DFT results

According to r²SCAN, SrZrO3 (Pnma) has a formation energy of -3.59 eV atom⁻¹. In the lab, SrZrO3 (Pnma) shows a formation enthalpy of -1767.3 kJ/mol (298 K). According to r²SCAN, RuRh3Ga4 (Im-3m, No. 229) has an average volume per atom of 13.5 Å3/atom. According to r²SCAN, Fe3Ir3Ga2 (R-3m, No. 166) has a formation energy of -0.31 eV atom⁻¹. According to GGA-PBE, YInF6 (Imma, No. 74) has a magnetic moment of 0.00 μB/atom. At the r²SCAN level, SrPtSi (P2_13, No. 198) shows a bulk elastic modulus of 88 GPa. According to r2SCAN+rVV10, BiAlO3 (R-3, No. 148) has a formation energy of -2.31 eV atom⁻¹. At the HSE level, MgBe4CdAs4 (R3m) shows a formation energy of -0.25 eV atom⁻¹. According to PBEsol+DMFT at 600 K with a fixed double counting, paramagnetic, V3WMn8Al2Si2 (P4/mmm, No. 123) (double counting: fixed, kelvin: 600) has a calculated paramagnetic-phase band gap from dynamical mean-field theory of 0.0 eV, a DMFT mass enhancement of 1.6, an electronic specific heat coefficient γ per formula unit from dynamical mean-field theory of 58.4 mJ/(mol K²), a largest long-lived local moment along one axis in paramagnetic DMFT of 0.5 μ_B and a largest instantaneous local magnetic moment along one axis from DMFT of 1.94 μ_B. According to r²SCAN, LuHf2TaO8 (P2/c, No. 13) has a formation energy of -3.62 eV atom⁻¹. According to r2SCAN+U, Ba2NiReO6 (Fm-3m, No. 225) has a max. atomic moment of 1.75 μ_B, a magnetisation μ0M of 0.27 T, a magnitude of the spin polarisation of the Fermi-level density of states of 100 % and a FM stabilisation energy against the most favourable competing order of 7 meV per magnetic atom. Measurements on Ba2NiReO6 (Fm-3m) find a saturation moment per atom of 0.1 μB. Measurements on Ba2NiReO6 (six-layer hexagonal, P3m1) find an ordered moment of 1.6 μB (for Ni, along c, neutron powder diffraction). According to r²SCAN, Hf6Nb2Ni2Al9 (P-6m2, No. 187) has a calculated band gap Eg of 0.00 eV. According to r²SCAN, BiGeOsO6 (P312, No. 149) has a max. atomic moment of 1.31 μ_B, a magnetisation μ0M of 0.00 T and a FM stabilisation energy against the most favourable competing order of -66 meV per magnetic atom. According to a test of r2SCAN+rVV10's magnetic order (no splitting calculated), Cs2RuCl4F2 (I4/mmm) has a HSE06 mean altermagnetic band splitting of 0.000 eV. At the GGA-PBE level, MgScO(BO3) (C2/m, No. 12) shows an average volume per atom of 10.5 Å3/atom. At the r2SCANh level, SrAlSiH (P-3m1, No. 164) shows an average volume per atom of 19.3 Å3/atom. At the GGA-PBEsol level, Mn2CuBe6 (P-3m1, No. 164) shows a ρ of 4.89 g/cm³ and a DOS at the Fermi level of 0.43 per eV per atom. According to r2SCAN+rVV10, CuMn2O4 (copper manganite) (P2/m, No. 10) has an average volume per atom of 12.2 Å3/atom. In the lab, CuMn2O4 (Fd-3m) shows a volume of 10.25 Å³/atom (diffraction). According to r2SCAN+rVV10, NaB3O5 (sodium triborate) (C2/c, No. 15) has a shear modulus G of 47 GPa and a modulus of elasticity of 113 GPa. At the r2SCAN+rVV10 level, LiBe2(BO3)F2 (P1) shows a bulk elastic modulus of 46 GPa. At the GW (G0W0 from r2SCAN) level, AlPS4 (aluminum thiophosphate) (P-42c, No. 112) (start: r²SCAN) shows a calculated band gap Eg of 4.72 eV. According to r2SCAN+rVV10, CsZr2Se6 (Immm, No. 71) has an average volume per atom of 26.5 Å3/atom. According to GGA-PBE, EuOCl (europium oxychloride) (Pmmn, No. 59) has a formation energy of -2.55 eV atom⁻¹. In experiments on EuOCl (P4/nmm), the formation enthalpy is -903.4 kJ/mol (solution calorimetry in 1.000 N HCl). At the HSE level, LiBH4 (lithium borohydride) (Ama2, No. 40) shows a calculated band gap Eg of 6.75 eV. At the HSE level, CaMg2F6 (P-31m, No. 162) shows an average volume per atom of 12.6 Å3/atom.